Computed values

OFR2 gives TiSnSe4 (C2/m) (-1.2% biaxial strain in the (100) plane) a density of states within about 0.2 eV of the Fermi level of 0.348 states/eV per atom.
r2SCAN predicts that Au₅SbZr (P4/mmm) has a density of states within about 0.2 eV of the Fermi level of 0.533 states/eV per atom.
HSE06 predicts that LaPdYZn (Amm2) has a density of states within about 0.2 eV of the Fermi level of 0.793 states/eV per atom and a mean Fermi velocity of 3.291 10⁵ m/s.
PET-OMat-S+D3(BJ) (machine-learned potential) predicts that BrSbSe (P3m1) has a volume of 29.6 Å³/atom.
r2SCAN gives Mg3AgAl3Ge2 (P-62m) a resistivity from phonons at 300 K (in the basal plane) of 24.42 μΩ cm, a resistivity from phonons at 300 K (along c) of 22.95 μΩ cm, an electron-phonon coupling constant λ of 0.404 and an electrons' mean free path at 300 K of 8.768 nm.
r2SCAN gives PbSnTe₄Zn₂ (I4̄) a formation energy of -0.30 eV/atom.
HSE06+BSE predicts that F₆LiNb (C2/m) has a binding energy of the lowest direct exciton of 3.815 eV, an energy of the lowest bright exciton of 4.832 eV and a refractive index at 589 nm with excitons of 1.562.
PET-OMat-S (machine-learned potential) predicts that Al₃CuPt₂ (P3̄m1) has a lowest optical phonon at the zone centre (negative if imaginary) of 42.35 cm⁻¹.
SevenNet-0 (machine-learned potential) gives ordered Hg₀.₂Zn₀.₈S (I4̄) a bulk modulus of 65 GPa.
HSE06 gives BCu₂InSe₂Te₂ (P1) a volume of 23.3 Å³/atom.
BEEF-vdW gives Al₇As₂P₄Sb (P1) a calculated band gap of 1.60 eV.
HSE06 gives alpha-PbO2-type GeO₂ (+0.75% isotropic strain within the (001) plane) a calculated band gap of 3.91 eV. In experiments on unstrained GeO2 (rutile, P42/mnm), the band gap is 4.68 eV (10 K, optical absorption).
PET-OMat-S (machine-learned potential) predicts that ScTa₂Zn₆ (P6/mmm) has a formation energy of -0.08 eV/atom.
r2SCAN+SOC predicts that Sn₂V₅Zr (P4̄m2) has a density of states within about 0.2 eV of the Fermi level of 1.016 states/eV per atom.
r2SCAN predicts that PtRhScSn (I4̄m2) has a density of states within about 0.2 eV of the Fermi level of 0.346 states/eV per atom, a mean Fermi velocity of 3.322 10⁵ m/s, a Drude plasma energy (mean over directions) of 2.678 eV, a Drude plasma energy (in the basal plane) of 2.089 eV, a Drude plasma energy (along c) of 3.576 eV and a resistivity times mean free path, ρλ (mean over directions) of 31.10 10⁻¹⁶ Ω m².
PBEsol predicts that Lu2PtAg (P4/mmm) has a resistivity times mean free path, ρλ (mean over directions) of 9.328 10⁻¹⁶ Ω m², a resistivity times mean free path, ρλ (in the basal plane) of 9.246 10⁻¹⁶ Ω m², a resistivity times mean free path, ρλ (along c) of 9.498 10⁻¹⁶ Ω m², a Poisson's ratio (Hill average) of 0.343, a longitudinal speed of sound in a polycrystal of 3.418 km/s and a transverse speed of sound in a polycrystal of 1.670 km/s.
r2SCAN gives CaY2SnO6 (R3) (remark: without LO-TO splitting) a highest zone-center phonon frequency of 602 cm-1.
PBEsol predicts that CaMoO₆Pb₂ (C2/m) has a hole mass (harmonic mean over directions) of 0.713 m_e, a shear modulus (Hill average) of 37.23 GPa, a Young's modulus (Hill average) of 100.1 GPa, a Poisson's ratio (Hill average) of 0.344 and a longitudinal speed of sound in a polycrystal of 4.511 km/s.
PBEsol gives Hf₂Te (I4/mmm) a density of states within about 0.2 eV of the Fermi level of 0.719 states/eV per atom, a mean Fermi velocity of 4.807 10⁵ m/s, a Drude plasma energy (mean over directions) of 4.819 eV, a Drude plasma energy (in the basal plane) of 4.649 eV, a Drude plasma energy (along c) of 5.142 eV and a resistivity times mean free path, ρλ (mean over directions) of 11.73 10⁻¹⁶ Ω m².
PBEsol gives ClHgIn (F4̄3m) a calculated band gap of 0.00 eV.
r2SCAN+rVV10 gives C₂Hg₂NP₃ (P2₁) a mean electron effective mass of 0.45 m_e.
HSE06 predicts that F₆InSbV (P3) (biaxially strained by +2% in the (0001) plane, cell otherwise fixed) has a calculated band gap of 2.64 eV.
PET-OMAD-S (machine-learned potential) predicts that InGa3P2Sb2 (R3m) has a shear modulus (Hill average) of 25.62 GPa, a Young's modulus (Hill average) of 66.76 GPa, an elastic constant C11 of 89.06 GPa, an elastic constant C12 of 39.40 GPa, an elastic constant C13 of 34.03 GPa and an elastic constant C33 of 116.9 GPa.
HSE12 predicts that AlW (Fd3̄m) has a lowest optical phonon at the zone centre (negative if imaginary) of 153.6 cm⁻¹.